DFT results

zircon-type O4ScV; DSH; calculated widest gap near the Fermi level 5.434 eV; calculated gap between filled and empty levels 5.434 eV; vs experiment: optical gap = 3.49 eV (77 K, lowest band of the luminescence excitation spectrum)
orthorhombic Ba2GaInO5 [No. 46]; DSH; calculated widest gap near the Fermi level 4.220 eV; calculated gap between filled and empty levels 4.220 eV
Pb4SnS4Se [Cm], neutral S interstitial, 30-atom cell; r²SCAN0; calculated widest gap near the Fermi level 1.231 eV; calculated gap between filled and empty levels 1.231 eV
monoclinic Ge3SbTe5Tl [No. 8], neutral Sb_{Te} (site 1 of 5), 30-atom supercell; HSE06; calculated widest gap near the Fermi level 0.638 eV; calculated gap between filled and empty levels 0.000 eV
rhombohedral As4Ga4HgSe [No. 160], Br_{Se}, substitution level 1/4; HLE17; calculated widest gap near the Fermi level 0.213 eV; calculated gap between filled and empty levels 0.000 eV
orthorhombic CaO3Ti [No. 62]; HSE06; calculated widest gap near the Fermi level 3.918 eV; calculated gap between filled and empty levels 3.918 eV; vs experiment: band gap = 3.5 eV (powder)
cubic BaO3Zr [No. 221], Ti_{Zr}, substitution level 1/8; HSE06; calculated widest gap near the Fermi level 4.213 eV; calculated gap between filled and empty levels 4.213 eV; vs experiment: undoped BaO3Zr (cubic perovskite, Pm-3m): band gap = 5.3 eV
orthorhombic AsIn4P3 [No. 25]; HSE06; calculated widest gap near the Fermi level 1.072 eV; calculated gap between filled and empty levels 1.072 eV
rhombohedral F3O3Rb3W [No. 146]; optB88-vdW; calculated widest gap near the Fermi level 4.476 eV; calculated gap between filled and empty levels 4.476 eV
monoclinic Al3Cd2InO8 [No. 8], Au_{Cd} (site 2 of 2), substitution level 1/4; r2SCAN (remark: doubtful); calculated widest gap near the Fermi level 1.037 eV
orthorhombic HgS2Zn [No. 26], Bi_{Zn}, substitution level 1/8; r²SCAN+D4; calculated widest gap near the Fermi level 1.209 eV; calculated gap between filled and empty levels 0.000 eV
hexagonal TeZn [No. 181], Ga_{Zn}, substitution level 1/12; HSE06; calculated widest gap near the Fermi level 0.649 eV; calculated gap between filled and empty levels 0.000 eV; vs experiment: undoped TeZn (F-43m): band gap = 2.26 eV (bulk)
monoclinic O6PbSrTi2 [No. 12], neutral V_{Sr}, 40-atom supercell; HSE06; calculated widest gap near the Fermi level 2.395 eV; calculated gap between filled and empty levels 2.395 eV; vs experiment: Pb0.5Sr0.5TiO3 (alloy): optical gap = 3.55 eV (film)
orthorhombic MgN2Si, Lu_{Mg}, substitution level 1/8; HSE06; calculated widest gap near the Fermi level 4.412 eV; calculated gap between filled and empty levels 0.425 eV; net spin moment of the cell 1 μB; largest spin moment on one atom 0.161 μB; vs experiment: undoped MgN2Si (wurtzite-type superstructure, orthorhombic, Pna21): band gap = 5.6 eV (powder, X-ray absorption and emission spectroscopy)
wurtzite SZn, Zr_{Zn}, substitution level 1/18; HSE06; calculated widest gap near the Fermi level 2.695 eV; calculated gap between filled and empty levels 0.603 eV; net spin moment of the cell 2 μB; largest spin moment on one atom 1.060 μB; vs experiment: undoped SZn (2H, P63mc): band gap = 3.91 eV (2 K, gap at Gamma)
tetragonal AlAs4Ga3 [No. 115], Se_{As} (next to 2 Al and 2 Ga), substitution level 1/16; HSE06; calculated widest gap near the Fermi level 1.444 eV; calculated gap between filled and empty levels 0.000 eV; vs experiment: Ga0.75Al0.25As (alloy, F-43m): band gap = 1.81 eV (film, 300 K, direct, reflectivity)
cubic In2O7Si2 [No. 227]; r2SCAN; calculated widest gap near the Fermi level 2.646 eV; calculated gap between filled and empty levels 2.646 eV
La3Si2N3O4 [I-4m2]; HSE06; calculated widest gap near the Fermi level 2.208 eV; calculated gap between filled and empty levels 2.208 eV
SrSiO3 [Pm-3m], Rh substituting for Si, 1 in 8; HSE06 (remark: doubtful: differences from other cells or methods may come from unequal k-meshes, smearings or other settings); calculated widest gap near the Fermi level 2.046 eV; calculated gap between filled and empty levels 0.999 eV
CuHg2InSe4 [Cm], neutral Cu vacancy, 32-atom cell; HSE06; calculated widest gap near the Fermi level 0.368 eV; calculated gap between filled and empty levels 0.000 eV
Lu2C3N6 [R32], As substituting for N, 1 in 18; r2SCAN; calculated widest gap near the Fermi level 2.959 eV; calculated gap between filled and empty levels 2.959 eV
monoclinic Mg2Pb5S5Se2 [No. 8], P_{S} (site 5 of 5), substitution level 1/15; r2SCAN; calculated widest gap near the Fermi level 0.436 eV; calculated gap between filled and empty levels 0.000 eV
tetragonal S2Sn [No. 122], Al_{Sn}, substitution level 1/10; HSE06; calculated widest gap near the Fermi level 2.699 eV; calculated gap between filled and empty levels 0.138 eV; net spin moment of the cell 1 μB; largest spin moment on one atom 0.124 μB; vs experiment: undoped S2Sn (P-3m1): band gap = 2.28 eV (single crystal, XPS and inverse photoemission)
hexagonal CuF3 [No. 182], Zn_{Cu}, substitution level 1/6; PBEsol; calculated widest gap near the Fermi level 0.210 eV; calculated gap between filled and empty levels 0.000 eV
ZrSe2 [C2/m], Bi substituting for Se, 1 in 24; r²SCAN+D3(BJ); calculated widest gap near the Fermi level 0.261 eV; calculated gap between filled and empty levels 0.000 eV; vs experiment: undoped ZrSe2 (phase not stated): band gap = 1.2 eV (single crystal, 298 K, indirect, E perpendicular to c, optical transmission)
trigonal CdHg3S6Zn2 [No. 156], neutral S_{Hg} (site 3 of 3), 36-atom supercell; HSE06; calculated widest gap near the Fermi level 1.065 eV; calculated gap between filled and empty levels 1.065 eV
SnGe2Si13 [Cm]; TPSSh; calculated widest gap near the Fermi level 0.662 eV; calculated gap between filled and empty levels 0.662 eV
Fr4AuBr3 [Cmmm], neutral Br vacancy (site 2 of 2), 32-atom cell; DD-r²SCANH; calculated widest gap near the Fermi level 3.152 eV; calculated gap between filled and empty levels 1.572 eV; net spin moment of the cell 1 μB; largest spin moment on one atom 0.021 μB
CdZnSSe [Pm]; MS1; calculated widest gap near the Fermi level 1.259 eV; calculated gap between filled and empty levels 1.259 eV; vs experiment: Cd0.5Zn0.5S0.5Se0.5 (wurtzite, P63mc): band gap = 2.43 eV (film, 300 K, optical transmission)
rhombohedral Cl6MnNa2Pb [No. 146], Sb_{Mn}, substitution level 1/4; DD-RSH-CAM; calculated widest gap near the Fermi level 2.831 eV; net spin moment of the cell 16 μB; largest spin moment on one atom 4.681 μB
tetragonal Ni4Sb4TiZr2 [No. 121], Pb_{Sb} (site 1 of 2), substitution level 1/12; HSE06; calculated widest gap near the Fermi level 0.325 eV; calculated gap between filled and empty levels 0.000 eV
K2H6SnO6 [R-3]; HSE06; calculated widest gap near the Fermi level 5.708 eV; calculated gap between filled and empty levels 5.708 eV